When Cu₁₀SnGe (space group C2/m) (under 6 GPa pressure) is calculated with HSE06 hybrid DFT, the DOS within ~0.4 eV of E_F is 0.213 states/eV per atom.
We ran vdW-DF3-opt1 on IrPt2Al2 (space group P-3m1) (at 10 GPa) and found that its DOS within ~0.2 eV of E_F is 0.230 states/eV per atom.
We ran DFT-LDA on LaCuOTe (space group P4/nmm) and found that its computed min. direct gap is 1.434 eV. Experimentally, it has a band gap of 2.4 eV (powder, optical measurement).
We ran PET-MAD-S 1.6 (machine-learned potential) on CaInAlS₄ (space group Cmcm) and found that its bulk modulus K is 55 GPa.
We ran r2SCAN-L on In2Al4N3Sb3 (space group P3m1) and found that its formation energy from the elements is -0.07 eV/atom.
We ran r2SCAN+D3(BJ) on BaIn₂O₄ (space group P6₃22) and found that its mean high-frequency relative permittivity is 3.696 and its directionally averaged long-wavelength refractive index is 1.923.
When Ba2AgCuTe2F2 (space group P-4m2) (at 1 GPa) is calculated with r2SCAN meta-GGA, the unit-cell parameter a is 4.481 Å, the unit-cell edge length c is 9.413 Å, the D_calc is 6.494 g/cm^3, the mean nearest-neighbour (NN) spacing is 2.719 Å, the d_min(Cu–first shell) is 2.783 Å and the maximum distance from Cu to its first-shell neighbors is 2.783 Å.
When orthorhombic ZnGeN₂ (under biaxial strain of +2.25% in the (001) plane) is calculated with SOGGA11, the computed min. direct gap is 1.901 eV. As measured, unstrained ZnGeN2 (Pna21) has a band gap of 3.2 eV (powder, diffuse reflectance at room temperature).